Calculations on La₄Ga₃ in R-3 with hybrid DFT (HSE06) yield a computed band-gap energy of 0.00 eV.
With DFT-PBEsol, we obtain for Ba₂SrSb₂ in P-3m1 a C33 of 46.00 GPa, a C44 of 14.98 GPa, a ν_H of 0.312, a longitudinal sound velocity v_l (polycrystalline) of 3.057 km s⁻¹, a polycrystalline shear wave velocity of 1.597 km s⁻¹ and a Debye temperature derived from elastic moduli of 154.2 K.
Calculations on rock-salt YN (-1.5% biaxial strain in the (111) plane) with DFT (r2SCAN) yield a total energy per atom referenced to zero strain of 8.204 meV atom⁻¹ and a mean in-plane normal stress in the tension-positive convention of -6.115 GPa.
With hybrid DFT (HSE06), we obtain for Cs₂K₂CdAsP in R-3m (R-3m order with 0% unlike pairs) a formation energy per atom of -0.41 eV/atom.
With hybrid DFT (HSE06), we obtain for NbMo3CN3 in P3m1 (+2.4% biaxial strain in the (0001) plane) a near-Fermi-level density of states (DOS, window half-width ≈ 0.2 eV) of 0.240 states/eV per atom.
With PET-OMat-S (machine-learned potential), we obtain for CaCoNiGe₂ in I-4m2 a minimum optical phonon frequency ω_min at the Γ point (imaginary modes negative) of 115.0 1/cm.
Calculations on C6H4BrNO in P21 (at 2 GPa) with r2SCAN+D3(BJ) (remark: without LO-TO splitting) yield an ω_max(Γ) of 3245 1/cm.
With DFT-PBEsol, we obtain for Ti₄N₅ in I4/m (+5.4% shear strain between [110] and [001]) a computed band-gap energy of 0.00 eV.
With r2SCAN+rVV10, we obtain for Ta₅Mo₂ in C2/m a near-Fermi-level density of states (DOS, window half-width ≈ 0.2 eV) of 0.839 states/eV per atom.
With PET-OMAD-S (machine-learned potential), we obtain for SrPtSbAs in Cm a B_0 of 73 GPa.
Calculations on ZrP₂O₆H₂ in P-3m1 (+1.6% biaxial strain in the (0001) plane) with PET-OMat-S+D3(BJ) (machine-learned potential) yield a total energy per atom referenced to zero strain of 4.083 meV atom⁻¹ and a mean in-plane normal stress in the tension-positive convention of 2.855 GPa.
Calculations on IrBiSe in P213 (-0.8% uniaxial strain along [111]) with MS1 yield a hole effective mass (harmonic mean over directions) of 0.339 m_0.
With HSE06+D3(BJ), we obtain for PdGeSe₄ in P2/m (remark: doubtful: it includes the strain energy of another functional's geometry) a formation energy per atom of -0.26 eV/atom.
Calculations on Cr2TiTaN4 in Cm with vdW-DF-cx yield a near-Fermi-level density of states (DOS, window half-width ≈ 0.4 eV) of 0.396 states/eV per atom.
Calculations on Lu₃O in P6₃/mcm (+0.8% biaxial strain in the (10-10) plane) with DFT-PBEsol yield a computed band-gap energy of 0.00 eV.
With PET-OMAD-S (machine-learned potential), we obtain for HgZnSe₂ in P1 (Cm order with 58% unlike pairs) a volume per atom of 25.3 A^3/atom.
Calculations on Pb5Ge3O8 in I4mm with hybrid DFT (HSE06) yield a photon energy at which the absorption coefficient reaches 10 μm⁻¹ of 3.135 eV, a R at 589 nm of 21.67 %, an index of refraction at 589 nm of 2.742, an extinction coefficient κ (λ = 589 nm) of 0.011, an index of refraction at 193 nm of 1.824 and an extinction coefficient κ (λ = 193 nm) of 1.630.
With TASK, we obtain for BI₃ in P6₃/m (at 4 GPa) an average electron effective mass of 1.11 m_0.
Calculations on C₆H₈O₅ in P2/c (at 4 GPa) with r2SCAN+D3(BJ) yield a volume per atom of 7.1 A^3/atom. In the lab, C6H8O5 (P2/c) at ambient pressure shows a volume of 8.54 Å³/atom (203 K, diffraction).
With DFT (r2SCAN), we obtain for D022 VPt₃ (+1.2% biaxial strain in the (001) plane) a computed band-gap energy of 0.00 eV.
Calculations on Ta₄AuC₂As in P-6m2 (+0.8% biaxial strain in the (0001) plane) with DFT-PBEsol yield a volume per atom of 14.4 A^3/atom.
With MACE-MPA-0 (machine-learned potential), we obtain for MgBi2O6 in P-31m (remark: without LO-TO splitting) an ω_max(Γ) of 533 1/cm.
Calculations on PdSiTe in Pca2₁ (+3% biaxial strain in the (100) plane) with DFT-PBEsol yield a volume per atom of 20.4 A^3/atom.
With revPBE0, we obtain for Sn5Ge3O8 in I4mm a computed band-gap energy of 1.71 eV.
With MACE-MPA-0 (machine-learned potential), we obtain for SrYMg4Co2 in Amm2 a volume per atom of 22.4 A^3/atom.
With DFT (r2SCAN), we obtain for Y₄AlP₅ in I4/m a mass per unit volume of 4.101 g/cm3, a nearest-neighbor distance averaged over all atoms of 2.693 angstrom, a cell parameter a of 8.788 angstrom, a c-axis lattice parameter of 5.636 angstrom and a mean distance between the phosphorus site and the 6 closest atoms of 2.795 angstrom.
Calculations on SnSi7C2 in Cm (-0.8% biaxial strain in the (001) plane) with DFT (r2SCAN) yield a volume per atom of 16.8 A^3/atom.
Calculations on Mo₂FeTe₄ in P-1 with DFT-PBEsol yield a minimum optical phonon frequency ω_min at the Γ point (imaginary modes negative) of 69.80 1/cm.
Calculations on Cd3HgS4 in Amm2 (+1.5% biaxial strain in the (010) plane) with DFT-PBEsol yield a computed band-gap energy of 0.62 eV.
Calculations on Ir3NiCu2 in P4mm with PET-OMat-S (machine-learned potential) yield a volume per atom of 13.1 A^3/atom.
Calculations on ZnCu2Al2Te6 in P1 with PET-OMat-S (machine-learned potential) yield a formation energy per atom of -0.28 eV/atom.
With DFT-PBEsol, we obtain for Zn₄SSe₂Te in I-42m a C13 of 52.10 GPa, a C33 of 87.48 GPa, a C44 of 39.64 GPa, a ν_H of 0.305, a longitudinal sound velocity v_l (polycrystalline) of 4.403 km s⁻¹ and a polycrystalline shear wave velocity of 2.333 km s⁻¹.